DFT results

DFT-PBEsol gives NbZrO₄ (No. 166) a volume of 10.5 Å³/atom. PW91 predicts that ordered Sn₀.₅Si₀.₅O₂ (No. 65) has a volume of 10.2 Å³/atom. PET-MAD-S 1.6 (machine-learned potential) gives Ge₂SiC (No. 156) (biaxial ε∥ = +1.5%, (0001) plane) a volume of 16.8 Å³/atom. DFT (r2SCAN) predicts that wurtz-stannite SnCdLi₂S₄ (biaxial ε∥ = +2.4%, (001) plane) has a volume of 23.6 Å³/atom. As measured, unstrained SnCdLi2S4 (Pmn21) has a volume of 22.48 Å³/atom (296 K, diffraction). MEAM (force field) gives PdCo (No. 166) a volume of 13.2 Å³/atom. LDA+SOC predicts that Li₂S (No. 225) (P = 4 GPa) has a volume of 13.3 Å³/atom. When Li2S (Fm-3m) at ambient pressure is measured, the volume is 15.62 Å³/atom (diffraction). PET-OMat-S (machine-learned potential) gives MnBaPAs (No. 139) (biaxial ε∥ = -0.8%, (110) plane) a volume of 21.9 Å³/atom. PET-OMAD-S (machine-learned potential) gives Al₂In₂N₃P (No. 25) (biaxial ε∥ = +2.25%, (001) plane) a volume of 15.0 Å³/atom. revPBE+D3(BJ) predicts that hexagonal close-packed La (biaxial ε∥ = -0.8%, (0001) plane) has a volume of 36.1 Å³/atom. When unstrained La (Fm-3m) is measured, the volume is 37.03 Å³/atom (diffraction). rev-vdW-DF2 predicts that hexagonal BN (biaxial ε∥ = -1.5%, (0001) plane) has a volume of 8.7 Å³/atom. In experiments on unstrained BN (P63/mmc), the volume is 9.04 Å³/atom (diffraction). DFT (r2SCAN) gives GaInNAs (No. 160) a volume of 19.1 Å³/atom. PBE+D3(BJ) predicts that 2H-SnS₂ (No. 164) has a volume of 22.5 Å³/atom. DFT-PBE predicts that Nb₄CN₃ (No. 65) has a volume of 11.0 Å³/atom. DFT (LDA) predicts that SnPbCs₂Cl₆ (No. 83) (P = 4 GPa) has a volume of 28.7 Å³/atom. DFT-PBE gives Cd2MgSeTe2 (P3m1) (+1% biaxial strain in the (0001) plane) a volume of 33.7 Å³/atom. DFT-PBEsol gives SnZrBa₂O₆ (No. 123) a volume of 14.3 Å³/atom. GFN1-xTB (tight binding) predicts that As₂AlB₃N₆ (No. 156) (P = 4 GPa) has a volume of 9.9 Å³/atom. rev-vdW-DF2 predicts that Pt₂ZrSe₆ (No. 164) has a volume of 22.3 Å³/atom. PET-MAD-S 1.6 (machine-learned potential) predicts that WTa (No. 10) has a volume of 16.9 Å³/atom. SCAN gives C15 ZrZn2 (Fd-3m) (at 6 GPa) a volume of 15.5 Å³/atom. Experiment gives ZrZn2 (Fd-3m) at ambient pressure a volume of 16.86 Å³/atom (diffraction). PET-MAD-S 1.6 (machine-learned potential) predicts that GeNb₃C₃Sn (No. 6) has a volume of 16.9 Å³/atom. SevenNet-l3i5 (machine-learned potential) gives Al₄Ni₂Mo₃ (No. 21) a volume of 14.3 Å³/atom. DFT-PBE predicts that In₃P₂As (No. 21) has a volume of 27.5 Å³/atom. DFT-PBEsol gives TaLaO₄ (No. 115) (P = 4.5 GPa) a volume of 12.0 Å³/atom. As measured, TaLaO4 (Cmc21) at ambient pressure has a volume of 13.63 Å³/atom (diffraction).